ordered W0.5Mo0.5Rh (#65) | PET-OMAD-S (machine-learned potential) | shear modulus (Hill average) 140.8 GPa | Young's modulus (Hill average) 359.2 GPa | Poisson's ratio (Hill average) 0.276 | longitudinal speed of sound in a polycrystal 5.686 km/s | transverse speed of sound in a polycrystal 3.164 km/s | elastic Debye temperature 431.8 K
ordered PbSe0.5Te0.5 (#129), ε_biax = +2.4% in the (001) plane | DFT (LDA) | mean in-plane stress, positive in tension 3.136 GPa
Mg2Cd3O5 (I4/mmm), on the lattice of Mg2Zn3O5 | DFT (r2SCAN) | mean distance to the nearest neighbour 2.061 Å | mean distance from the Cd site to its 6 nearest neighbours 2.153 Å
Ta2HfW3 (Cmmm) | MACE-MPA-0 (machine-learned potential) | shear modulus (Hill average) 76.00 GPa | Young's modulus (Hill average) 207.7 GPa | Poisson's ratio (Hill average) 0.366 | longitudinal speed of sound in a polycrystal 4.562 km/s | transverse speed of sound in a polycrystal 2.096 km/s | elastic Debye temperature 271.0 K
SeTe2 (#160) | rev-vdW-DF2 (remark: without LO-TO splitting) | highest zone-center phonon frequency 194 cm-1
AuCaPSr (#216) | RPA@r2SCAN | formation energy -1.0 eV/atom
Cl4Fr2Sn (#139) | PET-MAD-S 1.6 (machine-learned potential) | lowest optical phonon at the zone centre (negative if imaginary) 30.15 cm⁻¹
Li6S2Se (#139) | LDA (VWN) | calculated band gap 3.0 eV
Ba2InBiO6 (Fm-3m) | DFT (r2SCAN) | density 7.574 g/cm³ | mean distance to the nearest neighbour 2.280 Å | lattice constant a 8.476 Å | mean distance from the In site to its 6 nearest neighbours 2.143 Å
ordered Cd0.6Hg0.4S0.4Te0.6 (#44) | DFT (r2SCAN) | calculated band gap 0.2 eV
Ba2HfO4 (#55) | DFT (r2SCAN) (remark: doubtful) | hole mass (harmonic mean over directions) 1.457 m_e
Al4As3In3P4 (#160) | DFT (r2SCAN) | volume 24 Å³/atom
Y2IrSi2 (P4/mbm) | DFT-PBEsol | volume 18 Å³/atom
AlGaN3Sc (#107), pressure: 5 GPa | DFT-PBEsol | lowest optical phonon at the zone centre (negative if imaginary) 150.3 cm⁻¹ | mean lattice thermal conductivity at 300 K 8.168 W/(m K) | lattice thermal conductivity across the c axis at 300 K 9.345 W/(m K) | lattice thermal conductivity along the c axis at 300 K 5.815 W/(m K) | mean lattice thermal conductivity at 300 K with a single isotope of each element 8.185 W/(m K)
Co4N (tetracobalt nitride) (#221), ε_biax = +3% in the (111) plane | TASK | density of states within about 0.2 eV of the Fermi level 0.904 states/eV per atom | spin polarisation near the Fermi level -89.56 % | largest spin moment on one atom 2.084 μB; vs lab value: Co4N (Pm-3m): ordered moment = 1.75 μB (film, for Co, 17 K, polarised neutron reflectivity at 0.5 T)
10H-zinc sulfide, -2.4% equibiaxial strain in (0001), other strain components zero | DFT (r2SCAN) | mean distance to the nearest neighbour 2.295 Å | shortest distance from S to its first shell of neighbours 2.294 Å | longest distance from S to its first shell of neighbours 2.307 Å